First-principles data

crystal; space group; system; method; remark; result; experimental value
Cs3RbN6Br2; P4; on the lattice of Cs3RbN6I2; PBEsol; without LO-TO splitting; top optical phonon 2084 cm⁻¹; -
KAgZn3O4; Cm, no. 8; +1.6% (010) biaxial strain; HSE06; -; volume 14.0 Å³ per atom; -
ZrPd6Pt2; Immm, no. 71; -; PET-OMat-S (machine-learned potential); -; energy of formation -0.47 eV per atom; -
PtSi3C3Sn; Pm, no. 6; -; HSE06; -; density of states within about 0.2 eV of the Fermi level 0.133 states/eV per atom; -
TiCoBi; F-43m, no. 216; -; HSE06; -; volume 17.5 Å³ per atom; -
BaSrCdB2O6; Cm, no. 8; -; SCAN; doubtful: it includes the strain energy of another functional's geometry; energy of formation -2.75 eV per atom; -
ScTa2Ru3; P4/mmm, no. 123; -; OFR2; -; volume 15.7 Å³ per atom; -
GaAlO3; P21/m, no. 11; lattice fixed to that of ScAlO3; PBEsol; -; calculated smallest direct gap 2.707 eV; GaAlO3 (alloy, R-3c): band gap 6.45 eV (film, XPS energy-loss onset)
Ti2WAl3; Cmmm, no. 65; -; LDA; -; energy of formation -0.31 eV per atom; -
Zr2CoNi; P21/m, no. 11; -1% (001) biaxial strain; r2SCAN; -; "longest distance from Co to its first shell of neighbours 2.794 Å; strain normal to the (001) plane 1.415 %"; -
zinc blende cadmium(II) selenide; -; +3% (111) biaxial strain; PBEsol; -; calculated smallest direct gap 0.328 eV; unstrained CdSe (sphalerite, F-43m): band gap 1.7 eV (300 K, direct)
HfPdNi2Ge2; P4mm; +3% biaxial strain in the (001) plane; PET-OMat-S (machine-learned potential); -; volume 15.3 Å³ per atom; -
BSF; R3m, no. 160; -; PET-MAD-S 1.6+D3(BJ) (machine-learned potential); -; "mean lattice thermal conductivity at 300 K 22.52 W/(m K); lattice thermal conductivity across the c axis at 300 K 32.60 W/(m K); lattice thermal conductivity along the c axis at 300 K 2.370 W/(m K); mean lattice thermal conductivity at 300 K with a single isotope of each element 22.99 W/(m K)"; -
WNiGa; P-62m; -; AM05; -; density of states within about 0.2 eV of the Fermi level 1.084 states/eV per atom; -
ZnSe (zinc monoselenide); P63mc, no. 186; -; HSE06; -; calculated smallest direct gap 2.450 eV; ZnSe (F-43m): band gap 2.7 eV (bulk)
ordered Ta1.5Nb0.5Mo; P4/mmm, no. 123; -; HISS; "doubtful: the k-mesh, or the interpolation on it, may be too coarse; without LO-TO splitting"; top optical phonon 249 cm⁻¹; -